Within r2SCAN meta-GGA, Cr3Si-type Nb₃Sb is found to have a volume of 18.4 Å³/atom. As measured, it has a volume of 18.19 Å³/atom (diffraction).

InNbO₄(110) (P2/c) covered by NaNO₃(101̄4) (R3̄c) was studied in r²SCAN+rVV10, where its work of separation equals 0.728 J/m², its shortest distance across equals 2.25 Å and its interface dipole equals -1.36 eV.

Within r²SCAN+rVV10 with HSE06 band edges, I4/mmm Ba4As2O(001) on P21/c La2SiO5(100) is found to have a valence offset (film less substrate) of 3.02 eV and a conduction offset (film less substrate) of -2.09 eV.

Within r²SCAN+rVV10, Pnnm Zr2Se(100) on C2/m Ni3Sn4(20-1) is found to have a work of separation of 1.74 J/m², a shortest distance across of 2.27 Å and a contact potential of -0.480 eV.

Within r²SCAN+rVV10 with HSE06 band edges, the PbO/WS₂ vdW heterojunction is found to have an electron barrier from the lower sheet into the upper of 1.86 eV.

Within r2SCAN meta-GGA, double perovskite NbYBa₂O₆ is found to have a net moment of 0.00 μB/atom.

the BeTe(110) (F4̄3m)/SrZrO₃(100) (Pm3̄m) heterojunction, lattice match 2 was studied in r²SCAN+rVV10 with HSE06 band edges, where its valence offset (film less substrate) equals 1.83 eV and its conduction offset (film less substrate) equals -0.631 eV.

Within r²SCAN with HSE06 band edges, Pb on GaSb(001) (remark: this method failed a lab check: a barrier's change between two contacts on one III–V crystal; this method failed a lab check: a barrier's change between two nitrides or other such compounds on Si or Ge) is found to have an electron barrier of 0.535 eV and a hole barrier of 0.00236 eV.

CaCrO₄(100) (I4₁/amd) covered by Pt₃Ge₂(001) (Pnma) was studied in r²SCAN+rVV10 (remark: this method failed a lab check: work of separation), where its work of separation equals 0.559 J/m².

R-3 MgTiO3(0001) on R-3m Ba3P2O8(0001), fit 2 was studied in r²SCAN+rVV10 with HSE06 band edges, where its valence offset (film less substrate) equals -0.348 eV and its conduction offset (film less substrate) equals -2.14 eV.

Within r2SCAN meta-GGA, the Mo₃Si/InAlAs₂(110) interface is found to have an interface energy of 1.66 J/m².

Within HSE06 + spin-orbit coupling, the junction between In₀.₃₁₂₅Ga₀.₆₈₇₅As₀.₃₁₂₅Sb₀.₆₈₇₅ and Al₀.₈₁₂₅Ga₀.₁₈₇₅As₀.₁₂₅Sb₀.₈₇₅ on a (001) InAs substrate is found to have a hole barrier from the first layer into the second of 0.314 eV and a calculated second layer's gap of 1.46 eV.